## GdAl₂ in Fd3̄m, #227
r²SCAN results
net moment: 2.52 μB/atom
lab value: saturation moment per atom 2.277 μB (pendulum magnetometer)

## 1T-CrTe2 in P-3m1
r2SCAN0 results
remark: in its own antiferromagnetic order
net moment: 0.00 μB/atom
lab value: saturation moment per atom 0.5667 μB

## rutile FeF₂ in P4₂/mnm, #136
r2SCAN-L results
remark: in its own antiferromagnetic order
net moment: 0.00 μB/atom
lab value: FeF2 (amorphous): saturation moment per atom 1.3 μB (film, approximate; saturated at high field, below 21 K, magnetization)

## Gd(NO₃)(OH)₂ in P2₁, #4
r2SCAN0 results
remark: in its own antiferromagnetic order
net moment: 0.00 μB/atom

## β-NiS
B3LYP results
net moment: 0.02 μB/atom

## GdVO4 in I41/amd
rVV10 results
remark: in its own antiferromagnetic order
net moment: 0.00 μB/atom

## Ti5Ge3 in P63/mcm
DFT-LDA results
net moment: 0.00 μB/atom

## CeN in Fm-3m
HSE06+D3 results
net moment: 0.49 μB/atom

## CsCl-type RuAl
HSE results
net moment: 0.10 μB/atom

## Ba₂GdInSe₅ in Cmc2₁, #36
r2SCAN0 results
remark: in its own antiferromagnetic order
net moment: 0.00 μB/atom

## Cr₂GeC MAX phase
revPBE+D3 results
remark: in its own antiferromagnetic order
net moment: 0.00 μB/atom

## Mn3B4 in Immm
r2SCAN+rVV10 results
net moment: 1.00 μB/atom

## Li3NiCoMnO6 in C2
HSE results
remark: in its own antiferromagnetic order
net moment: 0.00 μB/atom

## Ni
OFR2 results
net moment: 0.66 μB/atom
lab value: saturation moment per atom 0.606 μB (at absolute zero)

## D8m Cr₅Si₃
vdW-DF-cx results
net moment: 0.00 μB/atom

## cubic double perovskite Ba₂YbTaO₆
r2SCAN+D4 results
net moment: 0.10 μB/atom

## V4O7 in P-1
optB88-vdW results
net moment: 0.55 μB/atom

## VOCl in Pmmn, #59
r2SCAN+D3 results
remark: in its own antiferromagnetic order
net moment: 0.00 μB/atom

## EuIrGe3 in I4mm
HSEsol results
remark: in its own antiferromagnetic order
net moment: 0.00 μB/atom
lab value: saturation moment per atom 1.4 μB (single crystal, in a saturating field, high-field magnetization)

## Sr₃Cr₂O₈ in R3̄m, #166
HSE06+D3 results
net moment: 0.15 μB/atom
lab value: Sr3Cr2O8 (monoclinic, orbitally ordered, C2/c): saturation moment per atom 0.1515 μB (single crystal, in a saturating field, 1.5 K, pulsed high-field magnetisation)

## cubic perovskite BaIrO₃
optB88-vdW results
net moment: 0.00 μB/atom
lab value: BaIrO3 (9-layer polytype, C2/m): saturation moment per atom 0.006 μB (5 K, magnetisation)

## Cs₂KMnF₆ in Fm3̄m, #225
DFT-LDA results
net moment: 0.40 μB/atom

## MnI2 in P-3m1
B3LYP results
remark: it relaxed far from the starting structure; in its own antiferromagnetic order
net moment: 0.00 μB/atom

## CdCl2-type NiCl₂
B3LYP results
remark: it relaxed far from the starting structure; in its own antiferromagnetic order
net moment: 0.00 μB/atom